Computed values

| compound | symmetry | system | experimental value | theory | average volume per atom [Å3/atom] |
|---|---|---|---|---|---|
| YAuF6 | R-3 | - | - | hybrid DFT (HSE06) | 18.8 |
| monoclinic AgNCO | P21/m | uniaxial [100] strain of -3% | unstrained AgNCO (P21/m): volume = 14.89 Å³/atom (diffraction) | HSE06+D3 | 15.7 |